First-principles data

Sr2NiMoO6 in I4/m, (100) surface, 5.6 Å film by PBE (remark: not the ground state) → net moment 0.2 μB/atom
trigonal carbon dioxide(0001) surface in P3121, 7.7 Å slab by r2SCAN → ionization energy 9.7 eV
HP3-silicon(IV) sulfide(110) surface, 9.5 Å slab by HSE06 → calculated smallest direct gap 3.542 eV
monoclinic BiSbSeTe2 in C2/m, 2D form, 1L by BLYP+D3(BJ) → mean electron mass 0.10 m_e
ilmenite-type MgGeO3 in R-3, (0001) surface, 9.2 Å film by r2SCAN (remark: doubtful: it includes the strain energy of another functional's geometry) → surface energy 1.1 J/m2
wurtzite cadmium monosulfide(11-20) surface in P63mc, 6.2 Å slab by GLLB-SC → calculated smallest direct gap 3.797 eV; vs expt.: bulk CdS (wurtzite, P63mc): band gap = 2.42 eV (at Γ)
WMoS4, sheet by LDA → ionization energy 6.1 eV
tetragonal Al5Ta3 in P4/mmm, V_Ta^{×} (site 1 of 3), 32 atoms per supercell by PBE → mean outward shift of the defect site's first shell of neighbours -0.021 Å, largest shift of a host atom 0.075 Å
sudburyite (palladium monoantimonide) in P63/mmc, (10-10)-oriented surface, 7.2 Å slab by PBE → surface energy 0.7 J/m2
2H-gallium monophosphide(10-10) surface, 6.7 Å slab by LDA → calculated smallest direct gap 1.628 eV; vs expt.: GaP (P63mc): band gap = 2.19 eV (nanostructure, film, 10 K, photoluminescence excitation)
monoclinic ordered Hf0.5Zr0.5SeTe in Pm, 2D form, 1L by PBEsol → work function 5.0 eV
NbTiO4, (100)-oriented film, approximately 10 Å in thickness, {110}-oriented with respect to the parent tetragonal axes by PBEsol → work function 4.8 eV
Y3Sc2AlN6 in P3m1 by PBE → calculated gap between filled and empty levels 0.184 eV
moissanite-6H (carborundum), P_Si (site 1 of 3), substituted fraction x = 1/24 by HSE06+D3(BJ) (remark: doubtful) → net spin moment of the cell 0.500 μB, largest spin moment on one atom 0.006 μB
half-Heusler SnAuSc(110) surface in F-43m, 4.5 Å slab by PBEsol → ionization energy 4.1 eV
titanium(IV) oxide, (110)-oriented film, thickness ~12 Å, S replacing the outermost O atoms by r2SCAN → work function 5.0 eV
orthorhombic ordered Cd0.75Zn0.25Se0.5Te0.5 in Cmm2 by PBE → hole mass (harmonic mean over directions) 0.143 m_e
hexagonal GaHf(11-20) surface in P-6m2, 10.9 Å slab by PBEsol → work function 3.3 eV
trigonal Pb3Ge2Si(11-20) surface in P3m1, 9.0 Å slab by PBE → mean distance to the nearest neighbour 2.749 Å, distance between the film's outermost nuclei 7.577 Å, shortest distance between two atoms 2.693 Å
trigonal NiCoAs2(11-20) surface in P-3m1, 7.2 Å slab by PBEsol (remark: doubtful: it includes the strain energy of another functional's geometry) → surface energy 1.4 J/m2
cubic SnFeRu2 in Fm-3m by LDA → density of states within about 0.2 eV of the Fermi level 0.845 states/eV per atom, mean Fermi velocity 2.959 10⁵ m/s, spin polarisation near the Fermi level 38.27 %, largest spin moment on one atom 2.964 μB; vs expt.: ordered moment = 3.16 μB (for Fe, at 15 K, by neutron diffraction, on a powder)
monoclinic Na4K4AsPCl2 in Pm, V_Cl^{×} (site 2 of 2), 24-atom host supercell, chemical potentials taken from the elemental phases by PET-OMat-S (machine-learned potential) → defect formation energy 4.2 eV
tetragonal Rb3BrI2(110) surface in P4/mmm, 12.1 Å slab by PET-OMAD-S (machine-learned potential) → surface energy 0.1 J/m2
WSeTe in P-3m1, neutral Se-on-W antisite, 24-atom cell by LDA → calculated gap between filled and empty levels 0.000 eV